DFT results

We ran DFT (r2SCAN) on Ti₂MoGa [P4/mmm] and found that its phonon-limited resistivity at 300 K is 24.9 μΩ cm.

When CaAu2GaGe [I4mm] (on the lattice of CaRh2GaGe) is calculated with DFT (r2SCAN), the mean distance to the nearest neighbour is 2.569 Å and the mean distance from the Au site to its 4 nearest neighbours is 2.519 Å.

When Au2CdSnS3Se [Cm] is calculated with DFT (r2SCAN), the hole mass (harmonic mean over directions) is 0.503 m_e.

We ran DFT (r2SCAN) on Cd3Zn3S2Se4 [Cm] (remark: without LO-TO splitting) and found that its top optical phonon is 300 cm-1.

When La₃N₂ [R3̄m] (using the Y₃N₂ cell parameters) is calculated with vdW-DF3-opt1, the density of states within about 0.2 eV of the Fermi level is 0.378 states/eV per atom.

When Ga3Al2AsSb4 [Imm2] (-0.75% uniaxial strain along [010]) is calculated with DFT (r2SCAN), the volume is 27.7 Å³/atom.

We ran DFT (PBEsol) on LaCuP [I41md] (on the lattice of LaRhP) and found that its phonon-limited resistivity at 300 K is 73.5 μΩ cm.

When hexagonal tantalum diboride is calculated with DFT (r2SCAN), the resistivity times mean free path, ρλ (along c) is 5.540 10⁻¹⁶ Ω m².

When Ba3STe2 [I4/mmm] is calculated with MVS, the hole mass (harmonic mean over directions) is 0.473 m_e.

We ran hybrid DFT (HSE06) on Sc3RuAg2 [P4/mmm] (remark: without LO-TO splitting) and found that its top optical phonon is 307 cm-1.

When BeZn4S4Te [R3m] is calculated with hybrid DFT (HSE06), the volume is 20.5 Å³/atom.

When AuIn [I4₁/amd] is calculated with DFT (r2SCAN), the density is 12.72 g/cm³, the mean distance to the nearest neighbour is 2.994 Å, the lattice constant a is 4.235 Å, the lattice constant c is 9.075 Å and the mean distance from the In site to its 12 nearest neighbours is 3.067 Å.

We ran AM05 on In4GaAs5 [Imm2] (remark: doubtful: it includes the strain energy of another functional's geometry) and found that its energy of formation is -0.23 eV/atom.

When NbMoAs₂ [P3m1] is calculated with DFT (PBEsol), the density of states within about 0.2 eV of the Fermi level is 0.520 states/eV per atom, the shear modulus (Hill average) is 109.9 GPa, the Young's modulus (Hill average) is 275.4 GPa, the elastic constant C11 is 257.6 GPa, the elastic constant C12 is 108.9 GPa and the elastic constant C13 is 155.4 GPa.

Experimentally, BiTaO4 (Pnna) has a volume of 13.72 Å³/atom (diffraction). We ran SevenNet-0 (machine-learned potential) on bismuth tantalate [C2/c] and found that its volume is 13.5 Å³/atom.

We ran PBEsol0 on InAl₄PAs₄ [Cm] and found that its volume is 22.9 Å³/atom.